DFT results

We ran DFT-PBEsol on CoLa2SiGe (space group No. 8) (-2.4% uniaxial strain along [100], other dimensions held) and found that its calculated band gap is 0.0 eV.

When C7H6ClN3O4S2 (space group No. 1) (+1.5% biaxial strain in the (001) plane, other dimensions held) is calculated with rVV10 (remark: doubtful), the directionally averaged hole effective mass (harmonic mean) is 5.946 m0.

When Mo2Zr2CN3 (space group No. 44) (+1% uniaxial strain along [010]) is calculated with LDA (VWN), the DOS within ~0.2 eV of EF is 0.446 states/eV per atom.

When Mg2Zn2Se3Te (space group P3m1) (on the lattice of Cd2Zn2Se3Te) is calculated with PET-OMat-S (machine-learned potential), the bulk modulus is 36 GPa.

We ran hybrid DFT (HSE06) on W5CoRu5Pt (space group Imm2) and found that its DOS within ~0.4 eV of EF is 0.579 states/eV per atom.

When Ag8Ti (space group No. 139) is calculated with DFT (LDA), the calculated band gap is 0.0 eV.

We ran SCAN0 on Bi4Ca4K2RbCs (space group No. 107) and found that its calculated smallest direct gap is 2.304 eV.

In experiments on C15H10O2 (P-1) at ambient pressure, the volume is 9.78 Å³/atom (296 K, diffraction). When C15H10O2 (space group P-1) (at 2 GPa) is calculated with optB86b-vdW, the atomic volume is 8 Å3/atom.

We ran DFT (r2SCAN) on Rh3Zn (space group Imm2) (-0.75% biaxial strain in the (100) plane) and found that its DOS within ~0.2 eV of EF is 0.657 states/eV per atom, its ⟨vF⟩ is 4.437 10⁵ m/s, its strain energy per atom is 2.317 meV/atom and its ⟨σ∥⟩ (tension positive) is -3.419 GPa.

We ran DFT (r2SCAN) on Al2Au2Cd2Sr (space group No. 166) and found that its DOS within ~0.2 eV of EF is 0.378 states/eV per atom.

In the lab, unstrained WO3 (P21/c) shows a volume of 13.22 Å³/atom (diffraction). We ran hybrid DFT (HSE06) on WO3 (space group P-421m) (-2.4% uniaxial strain along [001]) and found that its atomic volume is 14 Å3/atom.

When AuSrAs (space group No. 187) (+1.6% biaxial strain in the (0001) plane) is calculated with DFT (r2SCAN), the a is 4.552 Å, the lattice parameter c is 12.75 Å, the theoretical density is 7.826 g/cm3, the ⟨dNN⟩ is 2.871 Å, the minimum first-shell coordination distance d_min of Sr is 3.350 Å and the first-shell Sr bond distance (max.) is 3.419 Å.

We ran DFT-PBEsol on L12 Al3U (remark: not the ground state) and found that its DOS within ~0.2 eV of EF is 1.435 states/eV per atom, its DOS spin polarization near EF is 47.58 % and its largest on-site spin moment is 1.754 Bohr magnetons.

When AlAuGeSe4 (space group No. 82) is calculated with PET-OMAD-S (machine-learned potential), the E_form is -0.4 eV atom⁻¹.

We ran hybrid DFT (HSE06) on AgCdAlTe3 (space group Cm) and found that its atomic volume is 32 Å3/atom.

Experimentally, FeRb2F5 (Pnma) has a volume of 16.48 Å³/atom (diffraction). We ran PET-OMat-S (machine-learned potential) on FeRb2F5 (space group No. 123) and found that its atomic volume is 20 Å3/atom.